gallium nitride (GaN), -0.8% biaxial strain in the (11-20) plane / PBEsol / calculated VBM–CBM gap: 1.95 eV; vs measured: unstrained GaN (wurtzite, P63mc): band gap = 3.4 eV (at Γ)
cubic CrMo [Pm-3m, cubic] / PBEsol / N(E) within ~0.4 eV of E_F: 0.701 states/eV per atom / modulus of rigidity (Hill average): 119.4 GPa / Hill-averaged Young's modulus: 313.4 GPa / maximum zone-centre vibrational frequency of the computational cell: 267.4 cm^-1 / ΔE_mix vs. Im-3m Cr and Im-3m Mo: 62.29 meV atom⁻¹ / Poisson's ratio from the Hill-averaged bulk and shear moduli: 0.312
rhombohedral ordered Sc0.5In0.5N [R3m, rhombohedral] / PBEsol (remark: doubtful) / hole eff. mass (directional harmonic avg.): 0.939 m_0
cubic LiCo2Ge [Fm-3m, cubic] / r²SCAN / volume per atom: 10.6 Å^3/atom; vs measured: volume = 11.41 Å³/atom (diffraction)